First-principles data

[r2SCAN+rVV10] SnGeO3 (R-3, #148): volume per atom = 14.6 A^3/atom
[MACE-MPA-0 (machine-learned potential)] B31 nickel monosilicide: volume per atom = 12.1 A^3/atom; vs experimental value: volume 12.09 Å³/atom (diffraction)
[r2SCAN] Pt5P2 (C2/c, #15): volume per atom = 15.5 A^3/atom
[PBEsol] Cs2PtI2Br2 (Pmm2, #25): volume per atom = 44.4 A^3/atom
[PBEsol] TiRh5Zn2 (I4/mmm, #139): volume per atom = 13.5 A^3/atom
[r2SCAN] Au3TaS4 (P-43m, #215): volume per atom = 26.1 A^3/atom
[BEEF-vdW] Mo2Ni11PdZn2 (I4/mmm, #139): volume per atom = 12.2 A^3/atom
[PBEsol] Zr3Nb3Sn2Pb (P-62m): volume per atom = 20.9 A^3/atom